Computed values

Calculations on 2H-SiGe with GFN1-xTB (tight binding) yield a lowest zone-centre optic mode frequency (negative when imaginary) of 62.25 cm⁻¹.
Calculations on AlB2N3 in P63/mmc (at 6 GPa) with PBE+D3(BJ) (remark: without LO-TO splitting) yield an ω_max(Γ) of 1453 cm⁻¹.
With r²SCAN, we obtain for ZnCNi3 in Pm-3m (on the lattice of MgCNi3) a D(E) averaged from about 0.2 eV below to about 0.2 eV above EF of 0.774 states/eV per atom, a DOS spin polarization near EF of -26.80 % and a largest single-site spin moment (m_max) of 0.100 Bohr magnetons.
Calculations on Sc2PdO3S in P-6m2 with GGA-PBEsol yield a D(E) averaged from about 0.2 eV below to about 0.2 eV above EF of 0.483 states/eV per atom.
Calculations on Si2CO6 in C2 with GGA-PBEsol (remark: without LO-TO splitting) yield an ω_max(Γ) of 1166 cm⁻¹.
Calculations on Ir11Ni in P-6m2 with DFT-LDA yield a D(E) averaged from about 0.4 eV below to about 0.4 eV above EF of 1.299 states/eV per atom.
With GGA-PBEsol, we obtain for NaAu4Sb2 in R-3m a D(E) averaged from about 0.2 eV below to about 0.2 eV above EF of 0.263 states/eV per atom.
Calculations on TiTaCSi in P4/mmm with MACE-MPA-0 (machine-learned potential) yield an arithmetic mean of the Voigt and Reuss shear moduli of 98.88 GPa, a Young's modulus (Voigt–Reuss–Hill average) of 249.4 GPa, a single-crystal elastic constant C11 of 270.8 GPa, a single-crystal elastic constant C12 of 155.7 GPa, a single-crystal elastic constant C13 of 58.05 GPa and a single-crystal elastic constant C33 of 493.2 GPa.
Experiment gives unstrained SiC (P63mc) a volume of 10.34 Å³/atom (diffraction). With GGA-PBEsol, we obtain for 2H-SiC in P63mc (+0.75% biaxial strain in the (10-10) plane) a volume of 10.5 A^3/atom.
Calculations on CdSnS2 in P4mm (at 2 GPa) with DFT-LDA yield a mean magnitude of the group velocity on the Fermi surface of 4.147 10⁵ m/s.
In experiments on unstrained TiS2 (P-3m1), the band gap is 0.2 eV (approximate, degenerate semiconductor). Calculations on TiS2 in Fm-3m (on the lattice of ZrS2) with GGA-PBEsol yield a computed band-gap energy of 0.00 eV.
Calculations on SnGeSi2O8 in C2 (-2.4% biaxial strain in the (100) plane) with DFT-LDA yield a hole effective mass mh* harmonically averaged over directions of 2.317 m₀, an energy relative to the unstrained structure of 1.486 meV per atom and an average in-plane normal stress (+ tensile, − compressive) of -0.746 GPa.